Calculated properties

optB88-vdW gives MoSnTe4 in P-6m2, no. 187 an atomic volume of 30.5 Å^3/atom.
CHGNet 0.3.0 (machine-learned potential) gives RuCo2NiSi8 in Cmmm (at 2.5 GPa) (remark: doubtful: it relaxed to a cell whose proportions differ from the given one's by over 8%) an atomic volume of 13.4 Å^3/atom.
DFT (PBEsol) predicts that Pb3SnS4 in P4/mmm, no. 123 (+1.6% (110) biaxial strain) has an atomic volume of 26.0 Å^3/atom.
PET-MAD-S 1.6 (machine-learned potential) gives ordered Sn0.5Ge2.5N4 in Pm, no. 6 (-3.6% (001) biaxial strain) an atomic volume of 12.4 Å^3/atom.
PET-MAD-S 1.6 (machine-learned potential) gives HfZr5N6 in Cm, no. 8 (-0.8% (001) biaxial strain) an atomic volume of 11.8 Å^3/atom.
MACE-MPA-0 (machine-learned potential) predicts that Sr2TiTaO6 in P4/mmm (-3% uniaxial strain along [100]) has an atomic volume of 12.7 Å^3/atom.
PET-OMat-S (machine-learned potential) predicts that ordered InAs0.5Sb0.5 in P-4m2, no. 115 has an atomic volume of 33.0 Å^3/atom.
MACE-MPA-0 (machine-learned potential) gives TiWCo4 in F-43m, no. 216 (ε_[110] = -1%, uniaxial) an atomic volume of 12.2 Å^3/atom.
DFT (PBE) predicts that K2La2Sn3O10 in I4/mmm, no. 139 has an atomic volume of 15.1 Å^3/atom.
r2SCAN meta-GGA gives TiNbGe2Si2 in C2 an atomic volume of 15.1 Å^3/atom.
MACE-MPA-0 (machine-learned potential) gives Na5InGe2 in P21/m, no. 11 (ε_[100] = +1.6%, uniaxial) an atomic volume of 28.6 Å^3/atom.
WC predicts that ZnHgTe2 in P-4m2 (+1% biaxial strain in the (001) plane) has an atomic volume of 31.2 Å^3/atom.
PET-OMat-S (machine-learned potential) predicts that ordered Ta0.25Nb0.75As0.5P0.5 in Cm, no. 8 has an atomic volume of 17.0 Å^3/atom.
DFT-LDA predicts that rutile-type iridium(IV) oxide has an atomic volume of 10.3 Å^3/atom. In the lab, it shows a volume of 10.68 Å³/atom (diffraction).
PET-MAD-S 1.6+D3(BJ) (machine-learned potential) predicts that ordered GaTe0.5Se0.25S0.25 in P3m1, no. 156 has an atomic volume of 26.5 Å^3/atom.
r2SCAN meta-GGA gives Sc3AlN4 in P-43m (+0.75% uniaxial strain along [110]) an atomic volume of 13.5 Å^3/atom.
DFT (PBEsol) gives VMoH in Cm, no. 8 an atomic volume of 10.3 Å^3/atom.
GFN1-xTB (tight binding) gives ordered Sn0.25Ge0.75 in P3m1, no. 156 an atomic volume of 26.1 Å^3/atom.
r2SCAN meta-GGA gives GaAl2AsSb2 in Imm2 (at 4.5 GPa) an atomic volume of 25.4 Å^3/atom.
PET-MAD-S 1.6 (machine-learned potential) gives Ni3Te2 in P21/m, no. 11 an atomic volume of 17.2 Å^3/atom. In the lab, Ni3Te2 (P21/m) shows a volume of 17.41 Å³/atom (diffraction).
GFN1-xTB (tight binding) gives Ge2SiC in P-6m2 (remark: doubtful: it relaxed to a cell whose proportions differ from the given one's by over 8%) an atomic volume of 26.4 Å^3/atom.
GFN1-xTB (tight binding) gives Ni6MoSi6 in P6/mmm, no. 191 an atomic volume of 13.6 Å^3/atom.
DFT (PBE) predicts that Cr3Fe3Ga2C2 in P-4m2, no. 115 has an atomic volume of 11.2 Å^3/atom.
DFT (PBE) predicts that Ta2WC3 in I4/mmm, no. 139 has an atomic volume of 11.0 Å^3/atom.
PBE+U predicts that Rb2K4Mn2O5 in P42/mnm, no. 136 has an atomic volume of 22.6 Å^3/atom.
DFT (PBEsol) gives PtPdNi2Si4 in Pm (-2% biaxial strain in the (010) plane) an atomic volume of 13.1 Å^3/atom.
SevenNet-0 (machine-learned potential) predicts that TiNbO4 in Cmmm (+1% biaxial strain in the (001) plane) has an atomic volume of 11.6 Å^3/atom.
PET-OMAD-S (machine-learned potential) predicts that HfZr2N3 in Cm, no. 8 has an atomic volume of 11.6 Å^3/atom.
r2SCAN meta-GGA predicts that rock-salt BaS in Fm-3m has an atomic volume of 33.1 Å^3/atom. Experiment gives it a volume of 32.58 Å³/atom (diffraction).
DFT (PBE) predicts that ordered Ta0.25Nb0.75N in R-3m, no. 166 has an atomic volume of 10.8 Å^3/atom.
DFT (PBEsol) predicts that K2NiO2 in I4/mmm (-3.6% biaxial strain in the (001) plane) has an atomic volume of 18.4 Å^3/atom. Experimentally, unstrained K2NiO2 (I4/mmm) has a volume of 20.06 Å³/atom (diffraction).
DFT (PBEsol) gives ordered Hg0.5Zn0.5Se0.5Te0.5 in Pmm2, no. 25 an atomic volume of 28.3 Å^3/atom.